First-principles data

We ran Stillinger-Weber (force field) on rhombohedral Cd₅S₂SeTe₂ (space group R3m, #160) and found that its bulk elastic modulus is 49 GPa.

When Zn3Tl3AlGa2O12 (space group Cm) is calculated with MACE-MPA-0+D3(BJ) (machine-learned potential), the bulk elastic modulus is 148 GPa.

When rhombohedral Mo₃Ru₃Co intermetallic (space group R3m, #160) is calculated with PET-OMat-S (machine-learned potential), the bulk elastic modulus is 246 GPa.

We ran MACE-MPA-0 (machine-learned potential) on monoclinic ordered Si₀.₅Ge₀.₂Sn₀.₃ (space group Cm, #8) and found that its bulk elastic modulus is 64 GPa.

We ran MACE-MPA-0 (machine-learned potential) on La2TeSO2 (space group Aem2) and found that its bulk elastic modulus is 83 GPa.

When orthorhombic Al₂In₂AsSb₃ (space group Amm2, #38) is calculated with PBEsol, the bulk elastic modulus is 48 GPa.

We ran PET-OMat-S+D3(BJ) (machine-learned potential) on Na4Se5S (space group Cm) and found that its bulk elastic modulus is 28 GPa.

When trigonal Cd₆SSe₃Te₂ (space group P3m1, #156) is calculated with MACE-MPA-0 (machine-learned potential), the bulk elastic modulus is 38 GPa.

When tetragonal ordered Al₀.₅Ga₀.₅Sb (space group P4̄m2, #115) is calculated with PBE, the bulk elastic modulus is 48 GPa.

We ran PET-OMAD-S+D3(BJ) (machine-learned potential) on monoclinic BiSb₃Se₂TeS₃ (space group Cm, #8) and found that its bulk elastic modulus is 47 GPa.

We ran PET-MAD-S 1.6 (machine-learned potential) on cubic Mg (space group Im3̄m, #229) and found that its bulk elastic modulus is 37 GPa. Measurements on Mg (hcp, P63/mmc) find a bulk modulus of 35.4 GPa (polycrystal).

When CuAu-ordered GaAs₀.₅P₀.₅ is calculated with PBE+D3, the bulk elastic modulus is 70 GPa.

We ran SevenNet-0 (machine-learned potential) on monoclinic SnTiSi₂O₈ (space group Pm, #6) and found that its bulk elastic modulus is 239 GPa.

We ran PET-OMAD-S (machine-learned potential) on Pt2In3Sn (space group R3m) and found that its bulk elastic modulus is 99 GPa.

When rhombohedral ordered Cs₀.₅Na₀.₅F (space group R3̄m, #166) is calculated with PBE, the bulk elastic modulus is 28 GPa.

We ran SevenNet-l3i5 (machine-learned potential) on hexagonal TaVN₂ (tantalum vanadium nitride) (space group P6̄, #174) and found that its bulk elastic modulus is 295 GPa.

When rock-salt ZrN (space group Fm-3m) is calculated with PET-OMat-S (machine-learned potential), the bulk elastic modulus is 239 GPa. Experimentally, it has a bulk modulus of 216 GPa (single crystal, from measured single-crystal elastic constants).

When zinc-blende GaSb (space group F-43m) is calculated with LDA, the bulk elastic modulus is 55 GPa. In the lab, it shows a bulk modulus of 56.3 GPa (zincblende).

When MoSeTe (space group C2/m) is calculated with PET-MAD-S 1.6+D3(BJ) (machine-learned potential), the bulk elastic modulus is 36 GPa.

We ran PET-MAD-S 1.6 (machine-learned potential) on trigonal B₆P₅N (space group P31m, #157) and found that its bulk elastic modulus is 185 GPa.

We ran MACE-MPA-0 (machine-learned potential) on monoclinic ScTaO₄ (scandium tantalum oxide) (space group P2₁, #4) and found that its bulk elastic modulus is 203 GPa.

We ran r²SCAN on tetragonal Li₄CuAg₃S₄ (lithium copper silver sulfide) (space group I4̄2m, #121) and found that its bulk elastic modulus is 60 GPa.

When cubic ordered Rb₀.₇₅Na₀.₂₅F (space group Pm3̄m, #221) is calculated with AM05, the bulk elastic modulus is 28 GPa.

We ran MACE-MPA-0 (machine-learned potential) on monoclinic NbAsBr (space group Cm, #8) (remark: doubtful: it relaxed to a cell whose proportions differ from the given one's by over 8%) and found that its bulk elastic modulus is 34 GPa.